| Compound | Space group | Case | Method | Remark | Result | experiment |
|---|---|---|---|---|---|---|
| Ag2CO3 | No. 11 | +2% uniaxial deformation along [001], cell otherwise fixed | GW (G₀W₀@HSE06) | - | theoretical minimum direct band gap 3.633 eV | - |
| B1 OZn | - | uniaxial [001] strain of -1.5% | hybrid DFT (HSE06) | - | theoretical energy gap 2.67 eV | unstrained OZn (wurtzite, P63mc): band gap 3.37 eV |
| Ge2Sc6SnZn6 | No. 12 | - | SevenNet-l3i5 (machine-learned potential) | - | bulk modulus B0 88 GPa | - |
| O6PdY2Zn | No. 148 | - | SCAN+rVV10 | - | theoretical energy gap 2.17 eV | - |
| BaInVF6 | P3m1 | spins 120° spiral | hybrid DFT (HSE06) | - | maximum site-projected spin moment 1.858 Bohr magnetons; energy relative to the ferromagnetically initialized solution 0.237 meV per V atom | - |
| Nb10Pb7 | No. 162 | - | DFT (r2SCAN) | - | second-order elastic constant C33 134.9 GPa; second-order elastic constant C44 51.73 GPa; ν (Hill average) 0.324; polycrystalline longitudinal sound velocity 3.941 km/s; polycrystalline shear wave velocity 2.011 km/s; θD^el 242.3 K | - |
| InO4Ta | No. 63 | biaxial ε∥ = -2.4%, (001) plane | hybrid DFT (HSE06) | - | electron band mass 0.55 m₀ | - |
| cubic perovskite BaNbO3 | Pm-3m | at 3 GPa | vdW-DF3-opt2 | - | density of states N(E) averaged over approximately EF ± 0.2 eV 0.249 states/eV per atom | - |
| AsB3InP3 | No. 8 | - | PET-OMat-S (machine-learned potential) | - | formation energy per atom 0.10 eV atom⁻¹ | - |
| CaN6 | No. 70 | biaxial ε∥ = -2.4%, (100) plane | SevenNet-0 (machine-learned potential) | - | mean atomic volume 13.3 A^3/atom | - |
| K2O4Te | No. 139 | - | DFT (r2SCAN) | - | mean atomic volume 14.8 A^3/atom | K2O4Te (Pnma): volume 18.52 Å³/atom (diffraction) |
| SnZn6 | No. 166 | - | DFT (r2SCAN) | - | mean atomic volume 17.0 A^3/atom | - |
| In2O3 | No. 36 | biaxial ε∥ = -3%, (001) plane | DFT (r2SCAN) | - | E(ε) − E(0) 10.17 meV per atom; mean in-plane normal stress in the tension-positive convention -2.643 GPa | - |
| AlGeNi | No. 216 | - | hybrid DFT (HSE06) | - | formation energy per atom -0.47 eV atom⁻¹ | - |
| O49Zr27 | No. 156 | ε_biax = +1.6% in the (11-20) plane, all other strains zero | DFT-PBEsol | - | E(ε) − E(0) 9.116 meV per atom; mean in-plane normal stress in the tension-positive convention 7.629 GPa | - |
| Br6CoPt | No. 12 | in the ferromagnetic phase | r²SCAN+rVV10 | - | formation energy per atom -0.66 eV atom⁻¹ | - |
| As2FeN2SnTh2 | No. 115 | - | DFT-PBEsol | - | formation energy per atom -0.96 eV atom⁻¹ | - |
| Ca2O3S3Ti2 | No. 42 | - | DFT-PBEsol | - | formation energy per atom -2.38 eV atom⁻¹ | - |
| Cs2F6Ir | No. 225 | ε_biax = +3% in the (111) plane, all other strains zero | DFT-PBEsol | - | density of states N(E) averaged over approximately EF ± 0.2 eV 0.914 states/eV per atom; spin polarisation in the vicinity of the Fermi level -99.57 %; maximum site-projected spin moment 0.492 Bohr magnetons; E(ε) − E(0) 3.466 meV per atom; mean in-plane normal stress in the tension-positive convention 0.878 GPa | - |
| Ag6AlMg | No. 123 | - | GAM | - | bulk modulus B0 76 GPa | - |
| AgGa5In | No. 123 | biaxial ε∥ = +1.2%, (110) plane | PET-OMat-S (machine-learned potential) | doubtful: it relaxed to a cell whose proportions differ from the given one's by over 8% | mean atomic volume 21.3 A^3/atom | - |
| Ag3PSe4 | No. 215 | - | PET-MAD-S 1.6 (machine-learned potential) | - | lowest Γ-point phonon frequency excluding acoustic modes (imaginary reported as negative) 24.14 cm⁻¹ | - |
| C2TaTi3Tl2 | No. 156 | - | DFT-PBEsol | - | density of states N(E) averaged over approximately EF ± 0.2 eV 0.374 states/eV per atom; Hill-averaged shear modulus GH 91.40 GPa; VRH Young's modulus 226.7 GPa; second-order elastic constant C11 272.4 GPa; second-order elastic constant C12 66.36 GPa; second-order elastic constant C13 95.59 GPa | - |
| In2O2ClBr | Pmm2 | on the lattice of Tl2O2ClBr | HSE06+D3 | doubtful | directionally averaged hole effective mass (harmonic mean) 2.029 m₀ | - |